DFT results

Compound & Symmetry & Functional & Cell volume per atom [Å³/atom] & experimental value \\
\hline
PtGeTe & Pmn2_1 & DFT-r2SCAN & 21.6 & - \\
RbCaVF6 & Imma & r2SCAN+U & 15.7 & - \\
Hf2MoZn2 & Cmmm & DFT-r2SCAN & 17.7 & - \\
C20H13BrClN3O & P-1 & r2SCAN+rVV10 & 10.6 & - \\
La2NiSn & Pnma & DFT-r2SCAN & 28.2 & - \\
Rb3HgCl5 & I4/mcm & r2SCAN+rVV10 & 30.6 & - \\
ZrNb2Al4 & I4/mmm & DFT-r2SCAN & 17.6 & - \\
C2H11N2O4P & P2_1/c & r2SCAN+rVV10 & 8.1 & volume = 8.16 Å³/atom (293 K, diffraction) \\
La2Mg3Pd2Al & Cm & DFT-r2SCAN & 22.9 & - \\
BaPtAgIn & R3m & DFT-r2SCAN & 27.1 & - \\
Rb3NdTm2Se6 & C2/m & r2SCAN+rVV10 & 30.2 & - \\
Th3Pt4 & R-3 & DFT-r2SCAN & 22.7 & - \\
FeNi3 & Pmmm & DFT-r2SCAN & 10.8 & FeNi3 (Pm-3m): volume = 11.14 Å³/atom (diffraction) \\
Zr2Rh2BiAs & Pm & DFT-r2SCAN & 20.3 & - \\
CaPt2SnSi & P4/nmm & DFT-r2SCAN & 19.6 & - \\
Y2Sc3Ni2 & C2/m & DFT-r2SCAN & 22.0 & - \\
C11H11NO3S & P-1 & r2SCAN+rVV10 & 9.2 & - \\
Cs3Y(PO4)2 & P21 & DFT-r2SCAN & 19.2 & volume = 18.98 Å³/atom (296 K, diffraction) \\
Ba2GeS3F2 & Pnma & DFT-r2SCAN & 23.0 & - \\
Sc4Ni2RhAu & R-3m & DFT-r2SCAN & 16.9 & - \\
Ca2Cd2As3 & C2/m & DFT-r2SCAN & 24.2 & - \\
Ti3TeCl7 & P3m1 & r2SCAN+U+rVV10 & 25.7 & - \\
C12H12F6N2O4Si & P2_1/c & r2SCAN+rVV10 & 9.2 & - \\
La3PtO7 & Cmcm & DFT-r2SCAN & 14.5 & - \\
SrSbS3 & C2/m & r2SCAN+rVV10 & 26.9 & - \\
UHICl & R3m & r2SCAN+rVV10 & 24.8 & - \\
BaAl2Si2O8 & C2/c & DFT-r2SCAN & 14.2 & BaAl2Si2O8 (P21/c): volume = 14.35 Å³/atom (diffraction) \\
Ca3Pd8Sb & R3m & DFT-r2SCAN & 18.8 & - \\
La4IrSn & P21/m & DFT-r2SCAN & 32.6 & - \\
inverse spinel NiCo2O4 & Imma & r2SCAN+U & 9.4 & - \\
CaYSi2 & Amm2 & DFT-r2SCAN & 22.5 & - \\
NbI3 & C2/m & r2SCAN+rVV10 & 36.4 & - \\